First-principles data

[DFT (PBE)] Mn6SnP4 in P-6m2: magnetic moment = 0.72 μB/atom
[PBE+D3(BJ)] tetragonal CdSnO2 in P4mm, P = 1.5 GPa: atomic volume = 16.2 Å3/atom
[PBE+D3] tetragonal ZnBaAsF in P4/nmm, in the unit cell of BaZnPF: hole eff. mass (directional harmonic avg.) = 0.383 m₀
[hybrid DFT (HSE06)] trigonal SnMgN2 in P3m1: calculated lowest direct bandgap = 0.634 eV; vs lab value: SnMgN2 (alloy, Fm-3m): band gap 2.3 eV
[DFT (LDA)] InGaBi2 in R3m, on the lattice of InGaSb2: average nearest-neighbor distance = 2.664 Å, mean distance d_avg of the 4 nearest atoms from the Bi site = 2.704 Å
[PET-OMat-S (machine-learned potential)] marcasite FeTe2 in Pnnm, -3% uniaxial strain along [010] (remark: without LO-TO splitting): highest Γ-point phonon frequency = 277 1/cm
[DFT (PBEsol)] Ba2BiTaO6 in Amm2: atomic volume = 16.7 Å3/atom
[DFT (PBE)] monoclinic Hg4SSe2Te in Cm (remark: doubtful: it includes the strain energy of another functional's geometry): E_form = -0.12 eV per atom